Crystal  Space group  Case  Functional  Remark  Calculated VBM–CBM gap [eV]  observed
rock-salt CsBr  -  -  PBE0  -  6.3  CsBr (CsCl type, Pm-3m): band gap 7.3 eV (mostly low-temperature values)
Ni2CuAl3  Pm  +1.5% biaxial strain in the (100) plane  PBEsol  -  0.0  -
α-MnTe  P6_3/mmc, No. 194  (0001) in-plane biaxial strain of -1%  PBE+rVV10L  -  0.0  unstrained MnTe (hexagonal, P63/mmc): optical gap 1.35 eV (80 K, optical absorption)
Cd1 Hg1 Te2  P3m1, No. 156  uniaxial ε_[1-100] = +2.4%, ε⊥ = 0  PBE  -  0.0  -
Mo3 S3 Te5 W1  Pm, No. 6  (001) plane strained biaxially by +1.6%, remaining dimensions unchanged  HSE06@PBE  -  1.0  -
As1 Mo1 P1  Cm, No. 8  +0.8% uniaxial strain parallel to [100]  PBE  -  0.0  -
Ca1 Ge1 Hg1 Sb2  P-6m2, No. 187  (0001) plane strained biaxially by -2.4%, remaining dimensions unchanged  r2SCAN  -  0.0  -
Ge1 Pd2 Si1  P2_1/m, No. 11  -  LDA  -  0.0  -
Bi1 K1 O6 Ti2  Pmm2, No. 25  using the KBiZr2O6 cell parameters  PBE  -  2.4  unstrained K0.5Bi0.5TiO3 (alloy, P4mm): optical gap 3.01 eV (ceramic, direct-gap Tauc plot, UV-visible Tauc plot)
WMo3N4  Imm2  -2.4% uniaxial strain along [001]  PBE  -  0.0  -
Mn1 Sc1 V1 Zr1  Pmmm, No. 47  +6.75% shear, axes [100] and [010]  PW91  not the ground state  0.0  -
pyrochlore Cd2Sb2O7  -  -  HSE06@PBE  -  1.8  -
Ge1 O6 Si2  C2, No. 5  -  GW (G0W0 from PBE)  -  7.7  -
SiO2  Fddd  +1.2% uniaxial strain along [001]  HSE06@PBE  -  7.5  unstrained SiO2 (amorphous, fused silica): band gap 9.0 eV (298 K)
Al1 Ga1 O3  R3c, No. 161  -  HSE06@PBE  -  5.7  Al1 Ga1 O3 (alloy, R-3c): band gap 6.45 eV (film, XPS energy-loss onset)
Se1 Sn1  Fm-3m, No. 225  using the CdSe cell parameters  LDA  -  0.0  unstrained Se1 Sn1 (Pnma): band gap 0.86 eV (300 K, indirect)
SnO2  P63/mmc  -  PBEsol  -  1.6  SnO2 (P42/mnm): band gap 3.6 eV (n-type)
Ru2Rh  Cmcm  -3% biaxial strain in the (100) plane  WC  -  0.0  -
Ca1 O3 Ti1  Pm-3m, No. 221  using the CaSnO3 cell parameters  PBE  doubtful  1.6  unstrained Ca1 O3 Ti1 (Pnma): band gap 3.6 eV (approximate)
Cl2 Mo1 P2 Re1  Cm, No. 8  (100) in-plane biaxial strain of -3%  PBE+D3(BJ)  -  0.0  -
H1 Lu1 O2  Pa-3, No. 205  using the HInO2 cell parameters  HSE06  -  7.0  -
Ag1 Al1  R-3m, No. 166  -  PBE+rVV10L  -  0.0  -
B2 Ga1 N2 P1  Amm2, No. 38  -  r2SCAN+rVV10  -  1.2  -
rock-salt NaH  -  -  HSE06@PBE  -  4.9  -